Simulation summary

Tb2O3 in P-3m1, (0001) in-plane biaxial strain of -1% by GGA-PBEsol (remark: doubtful: the cells may be in different spin or electronic states, so their differences needn't come from the stated change) -> density of states within about 0.2 eV of the Fermi energy 2.457 states/eV per atom, strain energy 0.766 meV atom⁻¹
AgSbTe2 in Amm2 by GGA-PBEsol -> density of states within about 0.2 eV of the Fermi energy 0.428 states/eV per atom, Fermi-surface average of v_F 6.573 10⁵ m/s, modulus of rigidity (Hill average) 19.89 GPa, VRH-averaged elastic modulus E 53.83 GPa, Voigt-Reuss-Hill Poisson ratio ν_VRH 0.353, aggregate compressional wave velocity V_P 3.402 km s⁻¹; vs experiment: AgSbTe2 (alloy, Fm-3m): longitudinal speed of sound = 2.758 km/s (97% dense, ultrasonic pulse-echo)
Y3Mg4Al2 in C2/m, cell parameters taken from Y3In4Al2 by r²SCAN -> density of states within about 0.2 eV of the Fermi energy 0.696 states/eV per atom
Au4Li3 in Immm by GGA-PBEsol -> density of states within about 0.2 eV of the Fermi energy 0.245 states/eV per atom, modulus of rigidity (Hill average) 33.25 GPa, VRH-averaged elastic modulus E 87.84 GPa, Voigt-Reuss-Hill Poisson ratio ν_VRH 0.321, aggregate compressional wave velocity V_P 3.156 km s⁻¹, polycrystalline transverse sound velocity 1.621 km s⁻¹
Ba2IrO4 in I4/mmm, on the lattice of Sr2IrO4 by GGA-PBEsol -> density of states within about 0.2 eV of the Fermi energy 0.436 states/eV per atom, modulus of rigidity (Hill average) 63.20 GPa, VRH-averaged elastic modulus E 172.5 GPa, C11 349.1 GPa, C12 169.2 GPa, C13 116.5 GPa
YPdAu4 in F-43m by WC -> density of states within about 0.2 eV of the Fermi energy 0.546 states/eV per atom
NiTeBr in R3m, cell parameters taken from RhTeBr by HSE -> density of states within about 0.2 eV of the Fermi energy 0.363 states/eV per atom, spin polarization near E_F 99.70 %, highest spin magnetic moment among all atomic sites 1.282 μ_B
Mg2ZrCu in I4/mmm by LDA -> density of states within about 0.2 eV of the Fermi energy 0.496 states/eV per atom
HfMoWN3 in Imm2, P = 2.5 GPa by GGA-PBEsol -> density of states within about 0.2 eV of the Fermi energy 0.488 states/eV per atom
Nb4Pd3 in P6/mmm by LDA -> density of states within about 0.2 eV of the Fermi energy 0.856 states/eV per atom
CaYAg2Ga4 in Amm2 by GGA-PBEsol -> density of states within about 0.2 eV of the Fermi energy 0.317 states/eV per atom
Zr6InSi in P-6m2 by r²SCAN -> density of states within about 0.2 eV of the Fermi energy 0.586 states/eV per atom
ScSi2 in Cmcm by GGA-PBEsol -> density of states within about 0.2 eV of the Fermi energy 0.363 states/eV per atom
Nb2MoSe2Te4 in P3m1 by r2SCAN-L -> density of states within about 0.2 eV of the Fermi energy 0.744 states/eV per atom
CrPt6Cu in Fm-3m, at 6 GPa by r²SCAN -> density of states within about 0.2 eV of the Fermi energy 1.116 states/eV per atom, spin polarization near E_F 10.73 %, highest spin magnetic moment among all atomic sites 2.854 μ_B
PdZrF6 in R-3 by r²SCAN -> density of states within about 0.2 eV of the Fermi energy 1.060 states/eV per atom
SnSi4CGe4 in I-4m2 by BEEF-vdW -> density of states within about 0.2 eV of the Fermi energy 0.156 states/eV per atom
Pt3Fe2Co in Pmm2 by WC -> density of states within about 0.2 eV of the Fermi energy 0.877 states/eV per atom, spin polarization near E_F -60.36 %, highest spin magnetic moment among all atomic sites 2.810 μ_B
Ti3MoRu3Co in P4mm, (100) in-plane biaxial strain of +2% by HSE -> density of states within about 0.2 eV of the Fermi energy 0.276 states/eV per atom, spin polarization near E_F 9.89 %, highest spin magnetic moment among all atomic sites 2.008 μ_B
PdAs2O6 in P-31m by AM05 -> density of states within about 0.2 eV of the Fermi energy 0.444 states/eV per atom
Pd3In in Pm-3m, +1.2% biaxial strain in the (110) plane by LDA -> density of states within about 0.2 eV of the Fermi energy 0.777 states/eV per atom, Fermi-surface average of v_F 3.653 10⁵ m/s, strain energy 3.447 meV atom⁻¹, half-trace of the in-plane stress tensor (compression negative) 3.120 GPa
HfWCN in P3m1 by HSE -> density of states within about 0.2 eV of the Fermi energy 0.209 states/eV per atom
Zr4C3O in R-3m by r2SCAN+D3(BJ)-ATM -> density of states within about 0.2 eV of the Fermi energy 0.320 states/eV per atom
Sc2Ir in I4/mcm by LDA (VWN) -> density of states within about 0.2 eV of the Fermi energy 1.232 states/eV per atom
SbGaSeTe2 in R3m by rev-vdW-DF2 -> density of states within about 0.2 eV of the Fermi energy 0.178 states/eV per atom
NiZn2Al in P6_3/mmc by GGA-PBEsol -> density of states within about 0.2 eV of the Fermi energy 0.256 states/eV per atom
Ti3Sn in Pmmn, ε_[001] = +2%, uniaxial by r²SCAN -> density of states within about 0.2 eV of the Fermi energy 1.053 states/eV per atom, strain energy 3.580 meV atom⁻¹, uniaxial stress σ (positive in tension) 3.401 GPa
Au3Cu2 in P-3m1, +2.4% uniaxial strain along [11-20] by GGA-PBEsol -> density of states within about 0.2 eV of the Fermi energy 0.316 states/eV per atom, uniaxial stress σ (positive in tension) -0.500 GPa
TiCrN in P4/nmm by GGA-PBEsol -> density of states within about 0.2 eV of the Fermi energy 0.583 states/eV per atom, modulus of rigidity (Hill average) 167.3 GPa, VRH-averaged elastic modulus E 418.1 GPa, C11 507.0 GPa, C12 167.3 GPa, C13 157.1 GPa
MnFePtNi5 in Amm2 by BLYP -> density of states within about 0.2 eV of the Fermi energy 0.751 states/eV per atom, spin polarization near E_F -32.62 %, highest spin magnetic moment among all atomic sites 3.285 μ_B
VRuCoPt in Pmmm by HSE -> density of states within about 0.2 eV of the Fermi energy 0.321 states/eV per atom, Fermi-surface average of v_F 5.840 10⁵ m/s, modulus of rigidity (Hill average) 186.7 GPa, VRH-averaged elastic modulus E 463.0 GPa, Voigt-Reuss-Hill Poisson ratio ν_VRH 0.240, aggregate compressional wave velocity V_P 6.402 km s⁻¹
Zr2CdAl in P4/mmm, cell parameters taken from Zr2ZnAl by GGA-PBEsol -> density of states within about 0.2 eV of the Fermi energy 0.808 states/eV per atom, Fermi-surface average of v_F 3.533 10⁵ m/s, modulus of rigidity (Hill average) 51.47 GPa, VRH-averaged elastic modulus E 137.7 GPa, C11 161.4 GPa, C12 124.4 GPa